Computed values

With optB86b-vdW, we obtain for Sn2Nb2Se4Cl3 (R3) a theoretical bandgap of 0.00 eV.
With HSE06 hybrid DFT, we obtain for HfGeO4 (C2) a theoretical bandgap of 4.88 eV.
Calculations on orthorhombic perovskite InO3Y with r2SCANh yield a theoretical bandgap of 4.27 eV. Experimentally, InO3Y (P63cm) has a band gap of 3.8 eV (powder, diffuse reflectance edge).
Calculations on AsI3Sr3 (I4_132) with HSE06 hybrid DFT yield a theoretical bandgap of 2.63 eV.
Calculations on Al2CuHO4 (P2_1/m) with r2SCAN+D4 yield a theoretical bandgap of 2.82 eV.
With HSE06 hybrid DFT, we obtain for F6Na3Sc (P2_1/c) a theoretical bandgap of 9.42 eV.
With r2SCAN+U, we obtain for La8Ni3CoO16 (P2/m) a theoretical bandgap of 2.28 eV.
Calculations on Ba4In4KLaO12 (Cmmm) with HSE06 hybrid DFT yield a theoretical bandgap of 2.25 eV.
With HSE06 hybrid DFT, we obtain for BeCa7La16O48Sn8 (R3) a theoretical bandgap of 5.61 eV.
Calculations on Sc2WO6 (P-31m) with HSE06 hybrid DFT yield a theoretical bandgap of 3.82 eV.
Calculations on AlBa2F9Zn (Pnma) with r2SCAN meta-GGA yield a theoretical bandgap of 6.69 eV.
Calculations on BiH2InO4 (Cm) with HSE06 hybrid DFT yield a theoretical bandgap of 2.78 eV.
Calculations on C4N8O12SeTeY12 (P-3m1) with DD-RSH-CAM with spin-orbit coupling yield a theoretical bandgap of 1.77 eV.
Calculations on Ca2Mn2O5 (Pbam) with r2SCAN+U yield a theoretical bandgap of 2.20 eV.
With r2SCANh, we obtain for Hf12N15P (R3) a theoretical bandgap of 1.76 eV.
Calculations on Pt5SiSr (P4/mmm) with r2SCAN meta-GGA yield a theoretical bandgap of 0.00 eV.
With r2SCAN+rVV10, we obtain for beta-Hg2MoO4 (P21/c) a theoretical bandgap of 2.12 eV.
With r2SCAN meta-GGA, we obtain for Ca4O9Ta2 (P2_1/c) a theoretical bandgap of 4.51 eV.
Calculations on Gd8O24Ti7 (P-1) with HSE06 hybrid DFT yield a theoretical bandgap of 0.85 eV.
With r2SCAN meta-GGA, we obtain for Al2As2Ni15Zn12 (R-3m) a theoretical bandgap of 0.00 eV.
Calculations on BiSbSe2S2 (Cmc21) with vdW-DF-cx yield a theoretical bandgap of 0.72 eV.
With r2SCAN meta-GGA, we obtain for Ti3In2C2 (P-3m1) a theoretical bandgap of 0.00 eV.
Calculations on Ac2S7Si2 (Pc) with HSE06 hybrid DFT yield a theoretical bandgap of 3.61 eV.
Calculations on CrLaO6Te (P-31c) with HSE06 hybrid DFT yield a theoretical bandgap of 4.46 eV.